Simulation summary

IrRh6Zn in P4/mmm
functional: DFT-PBEsol
remark: doubtful: the average over energy may be far from the value at the Fermi level itself, and can even change the other way
density of states within about 0.2 eV of the Fermi level: 0.961 states/eV per atom

GeSi7 in R-3m, +2.4% equibiaxial strain in (0001)
functional: DFT-r2SCAN
density of states within about 0.2 eV of the Fermi level: 0.426 states/eV per atom
energy relative to the unstrained cell: 12.66 meV/atom
mean in-plane stress, positive in tension: 3.748 GPa

HfNbCGe in P-3m1, +2.4% equibiaxial strain in (11-20)
functional: LAK
density of states within about 0.2 eV of the Fermi level: 0.368 states/eV per atom

manganese monogermanide in P213, up-up-down-down antiferromagnetic order
functional: DFT (LDA)
density of states within about 0.2 eV of the Fermi level: 1.242 states/eV per atom
largest spin moment on one atom: 0.580 μB
experiment: MnGe (B20 cubic, P213): ordered moment = 1.83 μB (for Mn, 10 K, neutron powder diffraction)